Simulation summary

- PdPtTa2 [Amm2]: BEEF-vdW average DOS within approximately ±0.2 eV of the Fermi level 1.090 states/eV per atom, average vF 3.268 10⁵ m/s
- VPd [P4/nmm]: LDA formation energy -0.19 eV atom⁻¹
- ordered In0.2Ga0.8P0.6As0.4 [I-4m2]: LDA single-crystal elastic constant C13 57.63 GPa, single-crystal elastic constant C33 124.2 GPa, single-crystal elastic constant C44 56.16 GPa, Poisson's ratio νH in the Hill approximation 0.258, Vickers hardness HV from an empirical formula 6.886 GPa, polycrystalline longitudinal sound velocity 5.354 km s⁻¹
- ZnPt5 [C2/m]: MACE-MPA-0 (machine-learned potential) formation energy -0.22 eV atom⁻¹
- In2SrO4 [C2]: PBEsol cell volume per atom 15.2 A^3/atom; vs experiment: In2SrO4 (Pnma): volume 13.10 Å³/atom (diffraction)
- In7Au4Sb [P-43m]: r2SCAN (remark: without LO-TO splitting) highest optical phonon frequency at Γ 146 cm⁻¹
- YBS3 [C2/m]: HSE06 minimum first-shell distance around Y 2.773 Å, longest center-to-vertex distance in the Y coordination polyhedron 3.033 Å
- Co3Ru3NbTa [P4mm]: PBEsol cell volume per atom 13.0 A^3/atom
- YInGe2O7 [C2], +2% biaxial strain in the (001) plane, other dimensions held: HISS theoretical electronic band gap 5.47 eV
- NbHf2Sb [P4/mmm]: HSE06 average DOS within approximately ±0.2 eV of the Fermi level 0.486 states/eV per atom, average vF 5.211 10⁵ m/s
- CuPtBa2Sb2 [Amm2]: MACE-MPA-0 (machine-learned potential) cell volume per atom 29.8 A^3/atom
- fluorite-type In2Pt, +1.5% uniaxial strain along [110]: PBEsol cell volume per atom 21.7 A^3/atom; vs experiment: unstrained In2Pt (Fm-3m): volume 21.37 Å³/atom (diffraction)
- SiO2 [P21/c], +1.5% biaxial strain in the (100) plane, other dimensions held: PBEsol static dielectric constant κ 4.0; vs experiment: unstrained SiO2 (amorphous, silica glass): static permittivity 3.8 (298 K)
- B19 NiTi [Pmma]: SevenNet-l3i5 (machine-learned potential) (remark: doubtful: it relaxed to a cell whose proportions differ from the given one's by over 8%; without LO-TO splitting) highest optical phonon frequency at Γ 259 cm⁻¹
- HgLaPO [P4/nmm]: PBEsol frequency of the lowest Γ-point optical mode (negative values denote imaginary frequencies) 33.40 cm⁻¹
- ordered HfZr0.5Ti0.5N [Amm2]: LDA (remark: doubtful: it includes the strain energy of another functional's geometry) formation energy -1.53 eV atom⁻¹